Computed values

Ag$_6$AsCa$_6$P$_4$Sb (space group P$\bar{6}$, no. 174) by PET-MAD-S 1.6 (machine-learned potential) → cell volume per atom 21.0 Å³/atom
Bi$_3$SbTe$_6$ (space group Pm, no. 6) by LDA → cell volume per atom 33.2 Å³/atom
ClFHNa (space group R3m, no. 160) by r²SCAN → cell volume per atom 17.8 Å³/atom
In2Ga2AlAs3P2 (space group Cm) by GGA-PBEsol → cell volume per atom 23.7 Å³/atom
copper gallium bromide (CuGaBr$_4$) (space group C2/m, no. 12) by vdW-DF-cx → cell volume per atom 24.8 Å³/atom
Ge$_2$STe (space group Pmc2$_1$, no. 26) by rev-vdW-DF2 → cell volume per atom 24.7 Å³/atom
Sr3Cd2InAl6Sb3 (space group P31m) by PET-OMAD-S (machine-learned potential) → cell volume per atom 27.1 Å³/atom
BaSeO3 (space group P21/m) by MACE-MPA-0 (machine-learned potential) → cell volume per atom 18.5 Å³/atom
LiN$_3$Si$_2$ (space group Cmc2$_1$, no. 36) by PET-OMat-S (machine-learned potential) → cell volume per atom 9.9 Å³/atom
rock-salt BaO by PBE+D3(BJ) → cell volume per atom 21.9 Å³/atom
tin germanide (SnGe$_3$) (space group P3m1, no. 156) by GFN1-xTB (tight binding) → cell volume per atom 26.1 Å³/atom
La2TaAsO8 (space group Cm) by MACE-MPA-0 (machine-learned potential) → cell volume per atom 13.2 Å³/atom
aluminum indium phosphide (AlInP$_2$) (space group P$\bar{4}$m2, no. 115) by GGA-PBEsol → cell volume per atom 22.8 Å³/atom
Ca$_{12}$Ge$_3$O$_4$Si (space group Pmm2, no. 25) by PBE+D3(BJ) → cell volume per atom 20.9 Å³/atom
CGeSn$_2$ (space group Pmn2$_1$, no. 31) by GGA-PBEsol → cell volume per atom 21.4 Å³/atom
FeB-type SiTi (space group Pnma, no. 62) by r²SCAN → cell volume per atom 14.7 Å³/atom
C$_6$GeSi$_3$Sn$_2$ (space group P$\bar{6}$2m, no. 189) by rVV10 → cell volume per atom 17.1 Å³/atom
F$_2$H$_2$K$_2$Mg (space group I4/mmm, no. 139) by PBE+D3(BJ) → cell volume per atom 15.7 Å³/atom
MoO$_4$Si (space group Cmmm, no. 65) by GGA-PBEsol → cell volume per atom 9.3 Å³/atom
titanium molybdenum nitride (TiMoN$_2$) (space group P$\bar{3}$m1, no. 164) by PET-OMAD-S (machine-learned potential) → cell volume per atom 9.6 Å³/atom
RuRhCoAl$_3$ intermetallic (space group Amm2, no. 38) by GGA-PBEsol → cell volume per atom 12.6 Å³/atom
Pb4Sn2Se4TeS (space group Amm2) by MACE-MPA-0 (machine-learned potential) → cell volume per atom 30.1 Å³/atom
PtAu (space group P4/mmm) by optB88-vdW → cell volume per atom 16.9 Å³/atom
BN (space group P-6m2) by r²SCAN+rVV10 → cell volume per atom 8.7 Å³/atom [experimental value: BN (F-43m): volume 5.91 Å³/atom (diffraction)]
Sb4SSe2Te3 (space group Cm) by PET-MAD-S 1.6+D3(BJ) (machine-learned potential) → cell volume per atom 29.6 Å³/atom
Se$_5$Te (space group P1, no. 1) by PET-OMAD-S+D3(BJ) (machine-learned potential) → cell volume per atom 23.5 Å³/atom
CdSSeZn (space group P3m1, no. 156) by PBE+D3(BJ)+U → cell volume per atom 23.5 Å³/atom
2H-SZn by LDA → cell volume per atom 18.7 Å³/atom [experimental value: volume 19.81 Å³/atom (diffraction)]
ZrTiO4 (space group I-4m2) by PBEsol+U → cell volume per atom 12.9 Å³/atom
NaCl-type SbY by GGA-PBEsol → cell volume per atom 28.6 Å³/atom [experimental value: volume 29.28 Å³/atom (diffraction)]
Fe$_2$PtNi intermetallic (space group Pmmm, no. 47) by EAM (force field) → cell volume per atom 11.8 Å³/atom
Mg$_4$S$_3$Te (space group Pm, no. 6) by MACE-MPA-0 (machine-learned potential) → cell volume per atom 25.8 Å³/atom